GdCr7N16 (space group P-6m2) by r²SCANh (remark: the magnetic order is undecided) => maximum on-site magnetic moment 6.82 μB, magnetization 0.23 T
Mn2FeSbO6 (space group P21/c) by r²SCAN+U => maximum on-site magnetic moment 4.20 μB, magnetization 0.00 T, energy of the lowest non-ferromagnetic order relative to the ferromagnetic state -39 meV per magnetic atom [experiment: Mn2FeSbO6 (ilmenite-type, Fe/Sb disordered, R-3): saturation moment per atom = 0.435 μB (ceramic, 10 K, SQUID magnetometry)]
Fe4Ge2B (space group #140) by DFT (r2SCAN) => maximum on-site magnetic moment 2.46 μB, magnetization 1.32 T, spin polarization ratio at the Fermi energy (absolute value) 40 %, energy of the lowest non-ferromagnetic order relative to the ferromagnetic state 23 meV per magnetic atom
LiNi16IrO18 (space group P312) by r²SCAN+U => maximum on-site magnetic moment 1.67 μB, magnetization 0.14 T, energy of the lowest non-ferromagnetic order relative to the ferromagnetic state -94 meV per magnetic atom
LuCoGa (space group #62) by DFT (r2SCAN) => maximum on-site magnetic moment 1.34 μB, magnetization 0.00 T, spin polarization ratio at the Fermi energy (absolute value) 0.00 %, energy of the lowest non-ferromagnetic order relative to the ferromagnetic state -78 meV per magnetic atom
BiNi2TaRe2O14 (space group #143) by r²SCAN+U+rVV10 => maximum on-site magnetic moment 1.72 μB, magnetization 0.00 T, energy of the lowest non-ferromagnetic order relative to the ferromagnetic state -1 meV per magnetic atom
Rb7Mo3O13 (space group #2) by r²SCAN+U (remark: the magnetic order is undecided) => maximum on-site magnetic moment 0.93 μB, magnetization 0.02 T, energy of the lowest non-ferromagnetic order relative to the ferromagnetic state 0.0 meV per magnetic atom
ReMnB4 (space group #51) by DFT (r2SCAN) => maximum on-site magnetic moment 1.04 μB, magnetization 0.00 T, spin polarization ratio at the Fermi energy (absolute value) 0.00 %, energy of the lowest non-ferromagnetic order relative to the ferromagnetic state -32 meV per magnetic atom